Calculated properties

formula & space group & case & functional & remark & result & observed \\
\hline
rhombohedral YZrP$_{2}$ & R-3m & - & TM & - & formation energy -1.57 eV/atom & - \\
monoclinic Ga$_{4}$SiO$_{8}$ & C2/m & under biaxial strain of +1.5% in the (001) plane & PET-OMAD-S (machine-learned potential) & - & energy relative to the unstrained cell 4.671 meV/atom; mean in-plane stress, positive in tension 4.669 GPa & - \\
rhombohedral Mg$_{2}$Pd$_{3}$In & R-3m & - & r²SCAN+D3(BJ)-ATM & - & volume 17.9 Å³/atom & - \\
monoclinic NaHS & P2$_{1}$/m & - & GGA-PBEsol & without LO-TO splitting & highest zone-center phonon 2502 cm-1 & - \\
chalcopyrite CuTlTe$_{2}$ & - & under biaxial strain of -1.5% in the (001) plane & r²SCAN & - & lattice constant a 6.212 Å; lattice constant c 12.88 Å; density 6.988 g/cm³; mean distance to the nearest neighbour 2.651 Å; shortest distance from Te to its first shell of neighbours 2.568 Å; longest distance from Te to its first shell of neighbours 2.568 Å & - \\
cubic TiRuAl$_{2}$ & F-43m & - & SCAN+rVV10 & - & hole mass (harmonic mean over directions) 0.571 m_e & - \\
rhombohedral Mg$_{5}$S$_{4}$Se & R3m & - & GGA-PBEsol & without LO-TO splitting & highest zone-center phonon 400 cm-1 & - \\
tetragonal YInSc$_{2}$Te$_{2}$ & P4mm & under biaxial strain of -0.8% in the (001) plane & r²SCAN & - & density of states within about 0.2 eV of the Fermi level 0.963 states/eV per atom; energy relative to the unstrained cell 1.092 meV/atom; mean in-plane stress, positive in tension -0.662 GPa & - \\
monoclinic Mg$_{2}$ZnCd$_{3}$Se$_{2}$Te$_{4}$ & C2 & - & GGA-PBEsol & - & formation energy -0.61 eV/atom & - \\
Hf2ZrSnSe8 & P3m1 & - & r²SCAN+D3(BJ) & - & theoretical band gap 0.67 eV & - \\
rhombohedral Ir$_{3}$Sn$_{2}$Pb & R32 & - & GGA-PBEsol & - & density of states within about 0.4 eV of the Fermi level 0.486 states/eV per atom & - \\
In4SeS3 & Pm & - & HSE06+D3(BJ) & - & volume 26.2 Å³/atom & - \\
La2AgCu & Fm-3m & - & r²SCAN+SOC & - & density of states within about 0.2 eV of the Fermi level 0.817 states/eV per atom; mean Fermi velocity 4.301 10⁵ m/s & - \\
rhombohedral BaB$_{2}$TiO$_{6}$ & R-3 & at the lattice parameters of BaB$_{2}$HfO$_{6}$ & LMBJ & - & theoretical band gap 3.26 eV & - \\
LiAgPb2I6 & R3 & at 2 GPa & r²SCAN & - & lattice constant a 7.675 Å; lattice constant c 20.77 Å; density 6.070 g/cm³; mean distance to the nearest neighbour 2.988 Å; shortest distance from I to its first shell of neighbours 2.900 Å; longest distance from I to its first shell of neighbours 3.206 Å & - \\
orthorhombic Al$_{4}$AsP$_{3}$ & Pmm2 & - & HISS & - & theoretical band gap 2.34 eV & - \\
alpha-quartz SiO2 & P3221 & - & GGA-PBEsol & - & shear modulus (Hill average) 39.55 GPa; Young's modulus (Hill average) 82.06 GPa; elastic constant C11 75.04 GPa; elastic constant C12 2.89 GPa; elastic constant C13 5.72 GPa; elastic constant C33 88.48 GPa & shear modulus 44.3 GPa (295 K, Voigt-Reuss-Hill average of measured elastic constants), Young's modulus 76 GPa (quartz, single crystal, whisker, tensile along whisker axis), C11 86 GPa (quartz, single crystal, X-cut), C12 6.7 GPa (α (trigonal), single crystal, 298 K), C13 11.91 GPa (quartz, single crystal, constant electric field), C33 107.2 GPa (quartz, single crystal, 293 K) \\
tetragonal BaNiPF & P4/nmm & under biaxial strain of -0.8% in the (001) plane & r²SCAN & - & density of states within about 0.2 eV of the Fermi level 0.384 states/eV per atom; energy relative to the unstrained cell 0.603 meV/atom; mean in-plane stress, positive in tension -0.823 GPa & - \\
tetragonal Mg$_{5}$CdZn$_{2}$O$_{8}$ & P4/mmm & - & GW (G₀W₀@r²SCAN) & - & theoretical band gap 2.64 eV & - \\
tetragonal KSrBi & P4/nmm & - & vdW-DF2 & - & volume 48.1 Å³/atom & - \\
Heusler HfRu$_{2}$Sn & Fm-3m & - & optPBE-vdW & - & lowest optical phonon at the zone centre (negative if imaginary) 152.6 cm⁻¹ & - \\
tetragonal ZrNi$_{2}$Si$_{2}$ & I4/mmm & under biaxial strain of -1.5% in the (110) plane & optB86b-vdW & - & density of states within about 0.2 eV of the Fermi level 0.562 states/eV per atom; energy relative to the unstrained cell 6.336 meV/atom; mean in-plane stress, positive in tension -4.926 GPa & - \\
rhombohedral LaFClI & R3m & - & rVV10 & - & volume 27.7 Å³/atom & - \\
tetragonal K$_{2}$AuCl$_{4}$ & P4/mmm & - & optB88-vdW & doubtful: it includes the strain energy of another functional's geometry & formation energy -1.46 eV/atom & - \\
trigonal InAl$_{2}$AsSb$_{2}$ & P3m1 & - & GGA-PBEsol & - & elastic constant C44 24.00 GPa; Poisson's ratio (Hill average) 0.286; Vickers hardness (empirical estimate) 3.992 GPa; longitudinal speed of sound in a polycrystal 4.336 km/s; transverse speed of sound in a polycrystal 2.373 km/s; elastic Debye temperature 257.3 K & - \\
α-TeO2 & P41212 & +2.4% uniaxial strain along [100], other dimensions held & r²SCAN & - & lowest optical phonon at the zone centre (negative if imaginary) 57.39 cm⁻¹; mean electronic relative permittivity 4.923; long-wavelength refractive index (mean over directions) 2.219 & unstrained TeO2 (P41212): refractive index 2.35; unstrained TeO2 (alpha, tetragonal paratellurite, P41212): electronic permittivity 5.38 (single crystal, along c, 300 K, FT-IR reflectance) \\
CoPt8 & I4/mmm & at 10 GPa & r²SCAN & - & lowest optical phonon at the zone centre (negative if imaginary) 100.8 cm⁻¹ & - \\
trigonal Bi$_{2}$STeCl$_{2}$ & P3m1 & +1% axial strain in the [0001] direction & DSH & - & theoretical smallest direct gap 1.946 eV & - \\
Al7P4As3 & R3 & - & r²SCAN & - & volume 21.5 Å³/atom & - \\
NbCoNiAl & F-43m & at 6 GPa & optB86b-vdW & - & magnetic moment 0.17 μB/atom & - \\
monoclinic Zn$_{3}$AsCl$_{3}$ & Pm & - & GGA-PBEsol & - & formation energy -0.77 eV/atom & - \\
tetragonal CaCdGe & P4/nmm & - & GGA-PBEsol & - & density of states within about 0.2 eV of the Fermi level 0.213 states/eV per atom; shear modulus (Hill average) 32.77 GPa; Young's modulus (Hill average) 81.80 GPa; elastic constant C11 106.3 GPa; elastic constant C12 21.73 GPa; elastic constant C13 32.55 GPa & - \\